DFT (r2SCAN) run on monoclinic Mg4HfZrO8 (space group C2/m, #12), lattice fixed to that of Mg4HfTiO8 (remark: doubtful) finished: hole effective mass (harmonic mean over directions) = 1.819 m_e
DFT-LDA run on AlInO3 (space group R3c), -3% uniaxial strain along [11-20] finished: frequency of the lowest Γ-point optical mode (negative values denote imaginary frequencies) = 150.9 cm-1
DFT (PBE) run on trigonal Mg3Hg2ZnTe6 (space group P3m1, #156) finished: D_calc = 5.265 g/cc, average nearest-neighbor distance = 2.794 Å, a = 4.589 Å, Mg-site bond length averaged over the 4 nearest neighbours = 2.811 Å
DFT (PBEsol) run on CrW3C2N2 (space group Fmm2), +2.4% biaxial strain in the (001) plane finished: distance from nitrogen to the furthest atom in its first coordination sphere = 2.203 Å, relative change in the (001) interplanar spacing = -1.259 %
vdW-DF run on Rb2AgSbO4 (space group P21/m) (remark: doubtful) finished: hole effective mass (harmonic mean over directions) = 1.837 m_e
AM05 run on antiperovskite Ca3SnO (space group Pm-3m, #221) finished: V/N = 21.9 A^3/atom [experiment: volume 22.59 Å³/atom (diffraction)]
SCAN run on orthorhombic ordered Sn0.5Ge0.25Si0.25 (space group Pmm2, #25) finished: formation energy = 0.14 eV/atom
RPBE run on rocksalt yttrium nitride (space group Fm-3m, #225), uniaxial strain ε = -1.6% along [110] finished: strain energy Es = 3.400 meV per atom, σ_uniaxial (tensile > 0) = -4.619 GPa
SevenNet-0+D3(BJ) (machine-learned potential) run on rhombohedral Mg2Cd2Zn3Se7 (space group R3m, #160) finished: V/N = 25.3 A^3/atom
DFT (PBE) run on monoclinic Ti4Pt3CoSi8 (space group Pm, #6) finished: formation energy = -0.49 eV/atom
DFT (r2SCAN) run on orthorhombic Pb3ZrTi2O9 (space group Pmm2, #25), +1% isotropic strain within the (010) plane finished: a = 4.019 Å, lattice constant b = 11.75 Å, length of lattice vector c = 4.364 Å, D_calc = 7.678 g/cc, average nearest-neighbor distance = 2.023 Å, minimum first-shell distance around O = 1.755 Å
MACE-MPA-0 (machine-learned potential) run on tetragonal MnFe2Co2Ni7 (space group P-4m2, #115) finished: V/N = 11.3 A^3/atom